Task: estimate the DFT (PBE) result for Nb₂TaC₃ in Immm.
Answer: lattice constant a 3.166 Å, lattice constant b 4.476 Å, lattice constant c 9.500 Å, density 9.938 g/cm³, mean distance to the nearest neighbour 2.232 Å and shortest distance between two atoms 2.226 Å

Task: estimate the r2SCAN+SOC result for arsenic at the silicon position in VSi₂ in P3₁12 (substitution level 1/18).
Answer: density of states within about 0.4 eV of the Fermi level 0.441 states/eV per atom

Q: What does DFT (PBEsol) give for the (101) Fe₂BaP₂ surface in I4/mmm (14.5 Å slab) (remark: doubtful)?
A: The mean distance to the nearest neighbour is 2.381 Å, the distance between the film's outermost nuclei is 13.27 Å and the shortest distance between two atoms is 2.132 Å.

Q: What does PET-OMAD-S (machine-learned potential) give for BiNbCl in P3m1 (remark: doubtful: it includes the strain energy of another functional's geometry)?
A: The energy of formation is -0.53 eV/atom.

Task: estimate the DFT (PBEsol) result for the (10-10) surface of wurtzite InSb in P63mc (4.0 Å film).
Answer: electron affinity 3.73 eV
In the lab, InSb (F-43m) shows an electron affinity of 4.59 eV.

Task: estimate the DFT (PBE) result for the (100) AlNiCo₂ surface in I4/mmm (3.6 Å slab).
Answer: surface energy 2.10 J/m2

Q: What does Stillinger-Weber (force field) give for Cd4ZnSe5 in Cm?
A: The volume is 26.6 Å³/atom.

Task: estimate the DFT-LDA result for Ge₃C in P3m1.
Answer: lattice constant a 3.554 Å, lattice constant c 6.072 Å, density 5.749 g/cm³, mean distance to the nearest neighbour 2.108 Å and shortest distance between two atoms 1.993 Å

Task: estimate the DFT (PBEsol) result for the (100) CoIr₂ surface in Immm (4.0 Å slab).
Answer: surface energy 3.18 J/m2

Task: estimate the DFT (PBEsol) result for a neutral Ti-on-Nb antisite (site 1 of 2) in Ti4Nb3Al9 in P4/mmm (32-atom cell, from the pure elements).
Answer: defect formation energy -0.28 eV

Task: estimate the PBE+D3(BJ) result for iodine at the selenium position (site 4 of 4) in ordered Hf₀.₅Zr₀.₅Se₂ in P3̄m1 (substitution level 1/24).
Answer: lattice constant a 3.726 Å, lattice constant c 24.48 Å, mean distance from the doped site to its 3 nearest neighbours 2.975 Å and change in volume per atom 1.075 %

Task: estimate the DFT (PBE) result for C substituting for N (next to 4 Hf and 2 Ti) in Hf2Ti2VN5 in I4mm (20% C) (remark: doubtful).
Answer: net spin moment of the cell 1.2 μB and largest spin moment on one atom 1.097 μB